First-principles data

Formula; Symmetry; Case; lab value; Theory; Remark; Result
rhombohedral MoLi₃O₃Br₃; R3; -; -; HSE06; -; computed smallest direct gap 3.245 eV
monoclinic ordered Ga₀.₄Al₀.₆As₀.₂Sb₀.₈; Cm; +2% uniaxial strain along [010], other dimensions held; -; HSE06; -; "computed smallest direct gap 1.042 eV; strain energy per atom 4.046 meV per atom; stress along the uniaxial loading direction (positive for tension) 2.099 GPa"
monoclinic TaNa₂CsSe₃O; Cm; -; -; GW (G0W0 from HSE06); -; computed smallest direct gap 4.641 eV
trigonal Zn₂PbS₃; P3m1; -; -; PBEsol; -; computed smallest direct gap 1.258 eV
monoclinic Bi₃In₃Te₅Se; Cm; -; -; HISS; -; computed smallest direct gap 0.743 eV
rhombohedral ordered Mg₀.₂Cd₀.₈S₀.₄Se₀.₆; R3m; -; -; HSE06; -; computed smallest direct gap 1.824 eV
orthorhombic SnZnAsP; I2₁2₁2₁; +3.6% uniaxial strain along [100]; -; evGW@r2SCAN; -; computed smallest direct gap 1.002 eV
monoclinic SnCdMg₄S₆; P2/m; -; -; HSE06; -; computed smallest direct gap 2.769 eV
triclinic C₇H₇ClO₄; P1̄; -; -; r2SCAN+D4; -; computed smallest direct gap 3.126 eV
triclinic C₄₈H₂₆N₂₀; P1̄; at 1.5 GPa; -; HISS; doubtful: the gap is so narrow that the bands may be crossed or inverted; computed smallest direct gap 0.206 eV
trigonal Ge₂As₂Te₅; P3̄m1; +0.5% uniaxial strain along [0001]; -; B3LYP; -; computed smallest direct gap 1.124 eV
orthorhombic Be₂Hg₃Se₄Te; Imm2; on the lattice of Cd3Be2Se4Te; -; HSE06; -; computed smallest direct gap 0.632 eV
monoclinic CdLiI₃; C2/m; -; -; HSE06+D3; -; computed smallest direct gap 3.628 eV
trigonal Nb₂PbS₆; P3̄1m; -; -; r2SCAN-L; doubtful: the gap is so narrow that the bands may be crossed or inverted; computed smallest direct gap 0.253 eV
rhombohedral Pb₇Se₃Te₄; R3̄m; R-3m order with 43% unlike pairs; -; vdW-DF-C09; -; computed smallest direct gap 0.673 eV
rhombohedral platinum disulfide (PtS₂); R3̄m; at 2 GPa; -; HSE06+D3; -; computed smallest direct gap 2.103 eV
orthorhombic Sr₄O₂TeSe; Amm2; -; -; HSE06; -; "computed smallest direct gap 2.421 eV; median of the optical transition energies 6.504 eV"
rhombohedral CdPb₃S₂Se₂; R3m; -2.25% biaxial strain in the (11-20) plane; -; HSE12s; -; computed smallest direct gap 0.912 eV
trigonal magnesium hexafluorogermanate (MgGeF₆); P3̄1c; on the lattice of MgTiF6; -; HSE06; -; "computed smallest direct gap 8.264 eV; median of the optical transition energies 17.66 eV"
monoclinic C₁₅H₇Cl₂N₄O₂; P2₁/c; at 0.5 GPa; -; LDA; -; computed smallest direct gap 0.331 eV
tetragonal HfBa₂O₄; I4/mmm; at 15 GPa; -; HSE06; doubtful: two programs disagree under PBEsol; "computed smallest direct gap 5.074 eV; elastic modulus C33 329.8 GPa; νH 0.336; isotropic aggregate VP 5.902 km/s"
orthorhombic iodine pentafluoride (IF₅); Cmc2₁; +2% biaxial strain in the (001) plane; -; DD-r2SCANH; -; computed smallest direct gap 9.693 eV
triclinic ordered CuInS₀.₅Se₁.₅; P1; -; CuInS0.5Se1.5 (alloy, I-42d): band gap = 1.0 eV (film, spray pyrolysis); HSE06; -; computed smallest direct gap 0.873 eV
monoclinic ordered Cu₃VS₂Te₀.₅Se₁.₅; Cm; -; -; r2SCAN0; -; computed smallest direct gap 2.649 eV
trigonal Sn₄HfS₄Se₆; P3m1; +1% biaxial strain in the (0001) plane; -; GW (G0W0 from PBE); -; "computed smallest direct gap 1.600 eV; median of the optical transition energies 5.308 eV"
Bi4SSeTe4; Cm; -; -; HSE06+D3(BJ); -; "computed smallest direct gap 1.117 eV; mh* (harmonic average over directions) 0.276 m_0"
tetradymite-type Bi2Te2Se; R-3m; +1.5% uniaxial strain along [11-20]; unstrained Bi2Te2Se (kawazulite, rhombohedral tetradymite-type, R-3m): band gap = 0.3 eV (single crystal, 295 K, infrared reflectance with Kramers-Kronig analysis); HSE06+D3; -; "computed smallest direct gap 0.562 eV; strain energy per atom 1.804 meV per atom; stress along the uniaxial loading direction (positive for tension) 0.885 GPa"
trigonal MgSb₄Te₇; P3̄m1; -; -; HSE06; -; computed smallest direct gap 0.573 eV
orthorhombic VOBr₃; Aem2; -; -; MS1; -; computed smallest direct gap 2.415 eV
pyrite-type platinum pernitride; -; +1.5% uniaxial strain along [001], other dimensions held; -; mTASK; -; computed smallest direct gap 1.928 eV
orthorhombic Ag₂BaSiSe₂Te₂; Fmm2; -; -; r2SCAN+D3(BJ); -; computed smallest direct gap 0.989 eV
trigonal PtLaSbO₆; P312; -1.6% biaxial strain in the (10-10) plane; -; mTASK; -; computed smallest direct gap 3.443 eV